Calculated properties

According to PBEsol, Cu2ZnSnS4 [I-4] (-3% uniaxial strain along [001]) (remark: without LO-TO splitting) has an ω_max(Γ) of 340 1/cm. Measurements on unstrained Cu2ZnSnS4 (I-4) find a highest zone-centre phonon of 352 cm⁻¹ (single crystal, polarised Raman scattering).

At the PET-OMAD-S (machine-learned potential) level, ZrNi2P2 [P-3m1] (remark: without LO-TO splitting) shows an ω_max(Γ) of 393 1/cm.

At the r2SCAN+D3(BJ) level, Al2Te5 [Cmc2_1] (under biaxial strain of -1% in the (001) plane) (remark: without LO-TO splitting) shows an ω_max(Γ) of 389 1/cm.

According to PET-OMAD-S (machine-learned potential), TiNb2B6 [R-3m] (remark: without LO-TO splitting) has an ω_max(Γ) of 827 1/cm.

According to r2SCAN, ordered HgS0.75Se0.25 [I4/mmm] (lattice fixed to that of Cd4S3Se) (remark: without LO-TO splitting) has an ω_max(Γ) of 248 1/cm.

At the r2SCAN level, In2GaAsSb2 [P-4m2] (pressure: 2 GPa) (remark: without LO-TO splitting) shows an ω_max(Γ) of 228 1/cm.

At the HSE12s level, L12 PtAu3 [Pm-3m] (remark: without LO-TO splitting) shows an ω_max(Γ) of 153 1/cm.

According to PBEsol, HfSeH2 [I4mm] (remark: without LO-TO splitting) has an ω_max(Γ) of 1684 1/cm.

According to r2SCAN, Rh7In [Fm-3m] (remark: without LO-TO splitting) has an ω_max(Γ) of 256 1/cm.

According to rev-vdW-DF2, La2PtS [R-3m] (on the lattice of La2PtSe) (remark: without LO-TO splitting) has an ω_max(Γ) of 188 1/cm.

According to LDA, KO3 [P2_1] (remark: doubtful: differences from other cells or methods may come from unequal k-meshes, smearings or other settings; without LO-TO splitting) has an ω_max(Γ) of 1076 1/cm.

According to r2SCAN, Al2BiPTe4 [P2/m] (remark: without LO-TO splitting) has an ω_max(Γ) of 283 1/cm.

At the PBEsol level, RuPt2Al4 [R-3m] (remark: without LO-TO splitting) shows an ω_max(Γ) of 360 1/cm.

According to EAM (force field), MoAu2 [Fd-3m] (remark: without LO-TO splitting) has an ω_max(Γ) of 226 1/cm.

At the HSE06 level, LiMgPtAs [F-43m] (lattice fixed to that of LiMgPtSb) (remark: without LO-TO splitting) shows an ω_max(Γ) of 291 1/cm.

According to PBEsol, Cd4Zn3S5Te2 [R3m] (pressure: 4.5 GPa) (remark: without LO-TO splitting) has an ω_max(Γ) of 342 1/cm.

At the PBEsol level, Al7N2P4As [R3m] (remark: without LO-TO splitting) shows an ω_max(Γ) of 706 1/cm.

According to PBEsol, In3BNSb3 [R3m] (remark: without LO-TO splitting) has an ω_max(Γ) of 524 1/cm.

At the LDA level, Bi4P2S3 [P-3m1] (remark: without LO-TO splitting) shows an ω_max(Γ) of 269 1/cm.

At the PET-OMAD-S (machine-learned potential) level, Ba2SrMg2Bi4 [C2/m] (remark: without LO-TO splitting) shows an ω_max(Γ) of 215 1/cm.

At the Stillinger-Weber (force field) level, CdZn3SSe3 [Cm] (remark: without LO-TO splitting) shows an ω_max(Γ) of 430 1/cm.

According to PBEsol, Ti2TaRe3 [P3m1] (remark: without LO-TO splitting) has an ω_max(Γ) of 327 1/cm.

At the PBEsol level, MgV2S6 [C2/m] (under biaxial strain of -1.5% in the (001) plane) (remark: without LO-TO splitting) shows an ω_max(Γ) of 541 1/cm.

At the WC level, beta-PtO2 (under uniaxial strain of -4.5% in the [001] direction) (remark: without LO-TO splitting) shows an ω_max(Γ) of 705 1/cm. Measurements on unstrained PtO2 (α, P-3m1) find a highest zone-centre phonon of 560 cm⁻¹ (Eg, highest of Raman-active modes only, Raman scattering).